First-principles data

chalcopyrite AgAlSe2 [I-42d] / WC (remark: doubtful: it includes the strain energy of another functional's geometry) / energy of formation: -0.6 eV per atom
trigonal iridium ditelluride, 2D form, 1 layer / LDA / work function: 5.1 eV [experimental value: IrTe2 (P-3m1): work function 5.3 eV (single crystal, (001) face, 298 K, photoemission secondary-electron edge)]
In2GaTe4 [P3m1], sheet, 1 layer / r2SCAN (remark: doubtful) / work function: 4.0 eV
Pb<sub>4</sub>Se<sub>4</sub>SnTe [Cm, No. 8] / PBE0@PBE / calculated widest gap near the Fermi level: 0.995 eV / calculated gap between filled and empty levels: 0.995 eV [experimental value: Pb4Se4SnTe (alloy, Fm-3m): band gap 0.14 eV (300 K, handbook value)]
In2Ga4SeS5, sheet / PBE / electron affinity: 4.4 eV
tungsten iridium oxide WIrO<sub>6</sub> [P4/mmm, No. 123] / PBE / density of states within about 0.4 eV of the Fermi level: 0.425 states/eV per atom
TiVGe4 [F222], neutral Ti vacancy, 36-atom cell, from the pure elements / PBEsol / defect formation energy: 2.7 eV
PZT 50/50 [P4mm, No. 99] / LDA / calculated widest gap near the Fermi level: 1.574 eV / calculated gap between filled and empty levels: 1.574 eV